First-principles data

Ta₃MoS₆Se₂ (Imm2), Sb substituting for S (site 2 of 3), 1 in every 12 substituted / HSE06+D3(BJ) / density of states within about 0.4 eV of the Fermi energy 0.361 states/eV per atom
ScFeGe (P4/nmm), Pt substituting for Fe, 1 in 8 / DFT-PBEsol / energy of substitution -0.99 eV
Sc₆ReO₁₂ (scandium rhenium oxide) (R-3) / DFT (r2SCAN) / largest single-site spin moment (m_max) 0.536 Bohr magnetons
Ta₅NbS₈ (tantalum niobium sulfide) (Pm) / DFT (r2SCAN) / cell volume per atom 19.3 Å3/atom
Nb₂W₆Mo₃ intermetallic (C2/m), (110) surface, 4.4-Å-thick slab / PET-OMAD-S (machine-learned potential) / surface energy σ 3.15 J m-2
BaSeAs₂O₈ (C2/m) / hybrid DFT (HSE06) (remark: doubtful) / directional harmonic mean hole mass ⟨1/mh*⟩⁻¹ 1.789 mₑ
MnFe2CoNi2 (P4mm), (110) surface, 3.5 Å film / hybrid DFT (HSE06) / computed VBM–CBM gap 0.00 eV
W2Mo4C5Si (P3m1), V substituting for W (6-fold site), 16.7% V / TASK / density of states within about 0.4 eV of the Fermi energy 0.328 states/eV per atom
Y₃CuGa₂Al₃ intermetallic (P-62m), (10-10) surface, 12.0-Å-thick slab / MACE-MPA-0 (machine-learned potential) / surface energy σ 1.24 J m-2
Mg2PdO4 (Imma), Li substituting for Mg (6-fold site), 1 in 16 / DFT-PBEsol / energy of substitution 3.27 eV
Be₂SSe (P-4m2), P substituting for S, 1 in every 16 substituted / DFT (LDA) (remark: doubtful: it includes the strain energy of another functional's geometry) / energy of substitution 3.17 eV
RbSmSe2 (R-3m) / DFT-PBEsol / unit cell dimension a 4.300 Å / c 23.37 Å / crystal density 5.242 g/cm^3 / mean distance to the closest neighbouring atom 3.045 Å / minimum atomic pair distance r_min 2.918 Å; vs lab value: a = 4.28, c = 23.647 Å (153 K, diffraction)
Rb₄SiO₄ (P-1) / MS2 (remark: doubtful: it includes the strain energy of another functional's geometry) / formation energy from the elements -1.94 eV/atom
Bi2Sb2AsP3 (Cm) / DFT-PBEsol / formation energy from the elements 0.05 eV/atom
Sn₂Si₃ (tin silicide) (Cm), neutral vacant Sn site (site 1 of 4), supercell of 30 atoms, under silicon-rich conditions / DFT (r2SCAN) (remark: doubtful: a label or description may not fit the structure that was computed) / formation energy E_f 1.50 eV
Cd₅HgTe₆ (cadmium mercury telluride) (C2), (100) surface, 13.8-Å-thick slab / hybrid DFT (HSE06) / EA 3.89 eV
AgS₂TaO₇ (Cmcm) / HSE12 / computed VBM–CBM gap 4.12 eV
YZnSn₂ intermetallic (P4/nmm) / optB88-vdW / density of states within about 0.2 eV of the Fermi energy 0.411 states/eV per atom
MgTi₅ intermetallic (P-6m2), (11-20) surface, 4.4-Å-thick slab / DFT (LDA) / density of states within about 0.2 eV of the Fermi energy 1.737 states/eV per atom
FeMn₂S₄ (iron manganese sulfide) (Cm), neutral Fe self-interstitial, simulation box of 28 atoms / DFT-PBEsol / largest host-atom relaxation distance 1.944 Å
orthorhombic LaTiO3 (Pnma), F substituting for O (5-fold site), 4.17% F / DFT (r2SCAN) / density of states within about 0.4 eV of the Fermi energy 0.498 states/eV per atom
Mg₉In₂Sn intermetallic (P4/mmm), Ag substituting for Mg (site 1 of 4), 1 in every 36 substituted / DFT (r2SCAN) (remark: doubtful: the k-mesh, or the interpolation on it, may be too coarse) / unit cell dimension a 4.454 Å / c 13.35 Å
Ta₇Ir₆ intermetallic (R-3m) / PET-OMat-S (machine-learned potential) / formation energy from the elements -0.55 eV/atom
(100) In₅P₂As₃ surface (C2), 9.5-Å-thick slab / DFT (r2SCAN) / IP 4.75 eV